Calculated properties

Experiment gives CaF2 (Fm-3m) a band gap of 12.5 eV. We ran HSE06@PBE on CaF2 in Fm-3m and found that its computed widest band gap in the vicinity of the Fermi level is 9.439 eV and its computed E_gap (HOMO-LUMO) is 9.439 eV.
Experimentally, InGaO3 (β-Ga2O3 type, C2/m) has a band gap of 3.3 eV (approximate). We ran PBE on rhombohedral InGaO3 in R32 and found that its computed widest band gap in the vicinity of the Fermi level is 1.699 eV and its computed E_gap (HOMO-LUMO) is 1.699 eV.
We ran PBE0@PBE on a neutral Cd-on-Zn antisite in ZnCd3Te4 in P-43m (32-atom cell) and found that its computed widest band gap in the vicinity of the Fermi level is 2.571 eV and its computed E_gap (HOMO-LUMO) is 2.571 eV.
We ran PBE+U on a neutral O monovacancy (site 2 of 2) in rhombohedral InFe3O6 in R3 (supercell size: 40 atoms) and found that its computed widest band gap in the vicinity of the Fermi level is 0.535 eV and its computed E_gap (HOMO-LUMO) is 0.192 eV.
When Sb substituting for C in α-cristobalite-like CO2 in P41212 (12.5% Sb) is calculated with HSE06@PBE, the computed widest band gap in the vicinity of the Fermi level is 3.181 eV, the computed E_gap (HOMO-LUMO) is 1.500 eV, the net magnetic moment of the simulation cell (spin only) is 1 Bohr magnetons and the maximum site-projected spin moment is 0.218 Bohr magnetons.
When Mg0.5Zn0.5O (alloy) is measured, the band gap is 4.5 eV (film). We ran HSE06 on a neutral Zn monovacancy in rhombohedral MgZnO2 in R-3m (supercell size: 52 atoms) and found that its computed widest band gap in the vicinity of the Fermi level is 4.352 eV, its computed E_gap (HOMO-LUMO) is 0.000 eV and its maximum site-projected spin moment is 0.152 Bohr magnetons.
We ran optB88-vdW on monoclinic W4S5Se3 in Cm and found that its computed widest band gap in the vicinity of the Fermi level is 0.943 eV and its computed E_gap (HOMO-LUMO) is 0.943 eV.
Experimentally, Ba0.5Sr0.5TiO3 (alloy, Pm-3m) has an optical gap of 3.05 eV (film, spin-coated at 5500 rpm on Si, annealed at 850 C, Tauc plot from reflectance). When orthorhombic BST 50/50 in Amm2 is calculated with PBEsol, the computed widest band gap in the vicinity of the Fermi level is 1.793 eV and the computed E_gap (HOMO-LUMO) is 1.793 eV.
When AgAlO2 (Pna21) is measured, the band gap is 2.95 eV (powder). We ran HSE06 on AgAlO2 in P63/mmc and found that its computed widest band gap in the vicinity of the Fermi level is 2.972 eV and its computed E_gap (HOMO-LUMO) is 2.972 eV.
We ran HSE06@PBE on a P-on-Se substitution in hexagonal Al2SeS in P-6m2 (1 of 18 replaced) and found that its computed widest band gap in the vicinity of the Fermi level is 1.072 eV, its computed E_gap (HOMO-LUMO) is 0.498 eV, its net magnetic moment of the simulation cell (spin only) is 1 Bohr magnetons and its maximum site-projected spin moment is 0.134 Bohr magnetons.
As measured, undoped Ga2O3 (β, C2/m) has a band gap of 5.0 eV. We ran LDA on a Ge-on-Ga substitution (4-fold site) in beta-gallium sesquioxide (with 25% germanium) and found that its computed widest band gap in the vicinity of the Fermi level is 0.768 eV and its computed E_gap (HOMO-LUMO) is 0.000 eV.
Experiment gives SiO2 (quartz, P3121) a band gap of 9.0 eV (approximate). When orthorhombic silicon(IV) oxide in Fddd is calculated with LDA, the computed widest band gap in the vicinity of the Fermi level is 5.458 eV and the computed E_gap (HOMO-LUMO) is 5.458 eV.
We ran HSE06 on a neutral Si monovacancy (site 2 of 2) in tetragonal HfZrSi2O8 in I-4m2 (supercell size: 36 atoms) and found that its computed widest band gap in the vicinity of the Fermi level is 3.210 eV, its computed E_gap (HOMO-LUMO) is 1.246 eV, its net magnetic moment of the simulation cell (spin only) is 4 Bohr magnetons and its maximum site-projected spin moment is 0.751 Bohr magnetons.
When a Pb-on-Sb substitution (site 1 of 2) in rhombohedral GeSb2S4 in R3m (1 of 8 replaced) is calculated with rev-vdW-DF2, the computed widest band gap in the vicinity of the Fermi level is 0.222 eV and the computed E_gap (HOMO-LUMO) is 0.000 eV.
Measurements on NbOI2 (C2) find an optical gap of 1.74 eV (nanostructure, 100 nm, optical absorption). We ran r²SCAN0 on a neutral Nb vacancy in NbOI2 in P1 (32-atom cell) (remark: doubtful) and found that its computed widest band gap in the vicinity of the Fermi level is 2.044 eV.
We ran HSE06@PBE on orthorhombic HfSnGe2O8 in C222 and found that its computed widest band gap in the vicinity of the Fermi level is 3.501 eV and its computed E_gap (HOMO-LUMO) is 3.501 eV.
We ran PBE on neutral antisite Zn on the Si sublattice in rhombohedral zinc silicon nitride in R3m (-1.2% biaxial strain in the (0001) plane of the ordered structure, 28-atom supercell) and found that its computed widest band gap in the vicinity of the Fermi level is 1.617 eV and its computed E_gap (HOMO-LUMO) is 0.000 eV.
When orthorhombic TiGe3O8 in Cmmm is calculated with PBEsol, the computed widest band gap in the vicinity of the Fermi level is 1.529 eV and the computed E_gap (HOMO-LUMO) is 1.529 eV.
When NaKCl2 in P4/mmm is calculated with PBE, the computed widest band gap in the vicinity of the Fermi level is 4.655 eV and the computed E_gap (HOMO-LUMO) is 4.655 eV.
Measurements on undoped CeOs4P12 (filled skutterudite, Im-3) find an optical gap of 0.3 eV (optical). When an As-on-P substitution in filled skutterudite CeOs4P12 (1 of 24 replaced) is calculated with LDA, the computed widest band gap in the vicinity of the Fermi level is 0.201 eV.
When a neutral Al monovacancy in rhombohedral ScAlN2 in R3m (supercell size: 28 atoms) is calculated with HSEsol (remark: doubtful), the computed widest band gap in the vicinity of the Fermi level is 1.609 eV.
We ran r²SCAN on a neutral C-on-Ti antisite in TiSiC2 in R3m (64-atom cell) and found that its computed widest band gap in the vicinity of the Fermi level is 1.162 eV and its computed E_gap (HOMO-LUMO) is 1.162 eV.
Experiment gives unstrained Ta2O5 (Amm2) a band gap of 4.0 eV (powder, diffuse reflectance). When Ta2O5 in Cmmm (under -1% of biaxial strain in the (001) plane) is calculated with HSE06@PBE, the computed widest band gap in the vicinity of the Fermi level is 3.992 eV and the computed E_gap (HOMO-LUMO) is 3.992 eV.
When Si substituting for Bi in a sheet of BiTeI (under +0.75% of biaxial strain in its plane, 8.33% Si) is calculated with HSE06 (remark: doubtful), the computed widest band gap in the vicinity of the Fermi level is 0.916 eV.
We ran PBE on monoclinic Na2ScCPO7 in P2_1/m and found that its computed widest band gap in the vicinity of the Fermi level is 4.501 eV and its computed E_gap (HOMO-LUMO) is 4.501 eV.
We ran PBE on KAgGeF6 in F-43m and found that its computed widest band gap in the vicinity of the Fermi level is 2.233 eV and its computed E_gap (HOMO-LUMO) is 2.233 eV.
We ran mBJ on Se substituting for N (site 4 of 4) in ScInN2 in P2/m (8.33% Se) and found that its computed widest band gap in the vicinity of the Fermi level is 2.028 eV and its computed E_gap (HOMO-LUMO) is 0.000 eV.
We ran PBEsol on a neutral Ca monovacancy in calcite calcium carbonate in R-3c (supercell size: 40 atoms) and found that its computed widest band gap in the vicinity of the Fermi level is 5.018 eV and its computed E_gap (HOMO-LUMO) is 0.000 eV.
In the lab, MgGeN2 (Pna21) shows a band gap of 4.28 eV (film, optical transmittance). When rhombohedral magnesium germanium nitride in R3m is calculated with HSE06, the computed widest band gap in the vicinity of the Fermi level is 1.448 eV and the computed E_gap (HOMO-LUMO) is 1.448 eV.
We ran B3LYP on GaAl2Sb3 in P3m1 and found that its computed widest band gap in the vicinity of the Fermi level is 1.561 eV and its computed E_gap (HOMO-LUMO) is 1.561 eV.
In the lab, unstrained AgI (phase not stated) shows a band gap of 2.8 eV (298 K). We ran PBEsol on tetragonal silver monoiodide in I4/mmm (at a (001) biaxial strain of -0.8%) and found that its computed widest band gap in the vicinity of the Fermi level is 0.285 eV and its computed E_gap (HOMO-LUMO) is 0.285 eV.
We ran r²SCAN on rhombohedral ScBi2AlO6 in R3 and found that its computed widest band gap in the vicinity of the Fermi level is 3.482 eV and its computed E_gap (HOMO-LUMO) is 3.482 eV.